[GGA-PBEsol] YbMn2SbBi (P3m1), +1.6% uniaxial strain along [0001] (remark: 4f moments left out): maximum local spin moment = 3.721 μ_B, strain energy per atom = 0.928 meV per atom, axial stress under uniaxial loading (tensile positive) = 0.758 GPa; vs measured: unstrained YbMn2SbBi (alloy, P-3m1): ordered moment 3.5 μB (for Mn, 2 K, neutron diffraction)